First-principles data

orthorhombic tridymite (silica) [C222$_{1}$, #20] by HSE06@PBE → calculated smallest valence-to-conduction band gap at the same k-point 7.294 eV [experiment: SiO2 (P42/mnm): optical gap 8.75 eV (single crystal, 290 K, optical absorption threshold)]
Ag1 Ba2 Sb1 [Fm$\bar{3}$m, #225], (110) slab, slab thickness = 11.6 Å by HSE06@PBE → calculated smallest valence-to-conduction band gap at the same k-point 0.703 eV
vacancy-ordered double perovskite cesium hexabromostannate [Fm$\bar{3}$m, #225], (111) slab, slab thickness = 18.7 Å by HSE06@PBE → calculated smallest valence-to-conduction band gap at the same k-point 2.530 eV
Mo1 Se1 Te1 [P$\bar{3}$m1, #164], 2D sheet, 1-layer by PBE0@PBE → calculated smallest valence-to-conduction band gap at the same k-point 2.638 eV
O2 Pb1 Sn1 [P4mm, #99], 2D sheet, 3 monolayers by PBE0@PBE → calculated smallest valence-to-conduction band gap at the same k-point 1.681 eV
In4GaP2As3 [Imm2], (100) surface, 6.4 Å film by PBE+D3 → calculated smallest valence-to-conduction band gap at the same k-point 0.829 eV
ordered GaTe$_{0.5}$Se$_{0.5}$ [R3m, #160] by r2SCAN+D3(BJ) → calculated smallest valence-to-conduction band gap at the same k-point 0.919 eV [experiment: GaTe0.5Se0.5 (alloy, monoclinic, C2/m): band gap 1.8 eV (nanostructure, photoluminescence)]
ordered In$_{0.5}$Ga$_{0.5}$N, thin film exposing the (11$\bar{2}$0) face, slab thickness of about 8 Å, surface indexed in the ordered cell by PBE0@PBE → calculated smallest valence-to-conduction band gap at the same k-point 2.374 eV
In3GaP2As2 [Cm], (010) surface, 4.2 Å film by HSE06@PBE → calculated smallest valence-to-conduction band gap at the same k-point 2.452 eV
rutile tin dioxide, (100) slab, slab thickness = 7.2 Å by DFT (PBEsol) → calculated smallest valence-to-conduction band gap at the same k-point 1.598 eV [experiment: bulk SnO2 (P42/mnm): band gap 3.6 eV (300 K, optical)]
PbSnSeTe [R3m], (11-20) surface, 6.7 Å film by PBE0@PBE → calculated smallest valence-to-conduction band gap at the same k-point 1.808 eV
Al1 In2 N4 Sc1 [Cm, #8], (010) slab, slab thickness = 5.2 Å by r2SCAN meta-GGA → calculated smallest valence-to-conduction band gap at the same k-point 1.042 eV